Calculated properties

NiPt (P-6m2) by MACE-MPA-0 (machine-learned potential) -> heat of formation -0.01 eV atom⁻¹; vs measured: NiPt (P4/mmm): formation enthalpy = -19 kJ/mol (298 K, calorimetry)
Zr2TiWSi4 (Pmm2) by r²SCAN -> heat of formation -0.41 eV atom⁻¹
InAl3N4 (Cm) by LDA (remark: doubtful: it includes the strain energy of another functional's geometry) -> heat of formation -1.24 eV atom⁻¹
CaIn2Si2 (P4mm) by PET-OMat-S (machine-learned potential) -> heat of formation 0.06 eV atom⁻¹
Ca4GdAu2 (P-1) by PBE+U -> heat of formation -0.52 eV atom⁻¹
TaAs (Fm-3m) by MACE-MPA-0 (machine-learned potential) -> heat of formation 0.04 eV atom⁻¹
ZnHgSe2 (P-6m2) by LDA (remark: doubtful: it includes the strain energy of another functional's geometry) -> heat of formation -0.11 eV atom⁻¹
MoGeO4 (Cmmm) by r²SCAN (remark: doubtful: it includes the strain energy of another functional's geometry) -> heat of formation -1.93 eV atom⁻¹
Al3P2As (P3m1) by r²SCAN -> heat of formation -0.70 eV atom⁻¹
FeB-type YNi by PBE (remark: doubtful: it includes the strain energy of another functional's geometry) -> heat of formation -0.44 eV atom⁻¹
HfSiC2 (P3m1) by rSCAN (remark: doubtful: it includes the strain energy of another functional's geometry) -> heat of formation -0.20 eV atom⁻¹
Hf2SnSiO8 (I-4m2) by LDA (remark: doubtful: it includes the strain energy of another functional's geometry) -> heat of formation -3.06 eV atom⁻¹